Calculated properties

Q: What does optB88-vdW give for In3GaSe4 (Pm) (remark: doubtful: the gap is so narrow that the bands may be crossed or inverted)?
A: The calculated smallest direct gap is 0.093 eV.

Q: What does DFT-r2SCAN give for a (110)-oriented surface of chalcopyrite InCuSe2 (I-42d) (6.1 Å thin film)?
A: The calculated smallest direct gap is 1.251 eV.
Experimentally, bulk InCuSe2 (chalcopyrite, I-42d) has a band gap of 1.02 eV (300 K).

Task: estimate the PBE+D3(BJ) result for a two-dimensional crystal of H3OF (Pnma) (1 monolayer).
Answer: calculated smallest direct gap 7.115 eV

Q: What does DFT-HSE06 give for BiSbTe3 (C2/m)?
A: The calculated smallest direct gap is 0.339 eV.

Task: estimate the DFT-PBEsol result for a two-dimensional crystal of PtS2 (P-3m1) (1 monolayer).
Answer: calculated smallest direct gap 1.906 eV

Task: estimate the r2SCAN+rVV10 result for a (100)-oriented surface of SiC (Pmma) (9.0 Å thin film).
Answer: calculated smallest direct gap 0.316 eV
In experiments on bulk SiC (cubic, F-43m), the smallest direct gap is 6.0 eV (300 K).

Task: estimate the DFT-PBE result for a (100)-oriented surface of AuPS4 (I-4) (6.6 Å thin film).
Answer: calculated smallest direct gap 1.284 eV

Task: estimate the PBE0@PBE result for a (11-20)-oriented surface of GeSi3 (P3m1) (film thickness: 11.7 Å, termination: H).
Answer: calculated smallest direct gap 2.818 eV

Q: What does DFT-HSE06 give for InScN2 (P4/mmm)?
A: The calculated smallest direct gap is 2.096 eV.

Task: estimate the DFT-HSE06 result for a (11-20)-oriented surface of ZnMgO2 (P3m1) (9.8 Å thin film).
Answer: calculated smallest direct gap 3.770 eV
Measurements on ZnMgO2 (alloy, P63mc) find a band gap of 4.5 eV (film).

Task: estimate the MS2 result for a (110)-oriented surface of zinc-blende InSb (F-43m) (6.9 Å thin film).
Answer: calculated smallest direct gap 0.912 eV
In experiments on bulk InSb (sphalerite, F-43m), the band gap is 0.17 eV (300 K, direct).

Q: What does HSE06@PBE give for a (010)-oriented surface of ZnBe3STeSe2 (Cm) (11.4 Å thin film)?
A: The calculated smallest direct gap is 2.494 eV.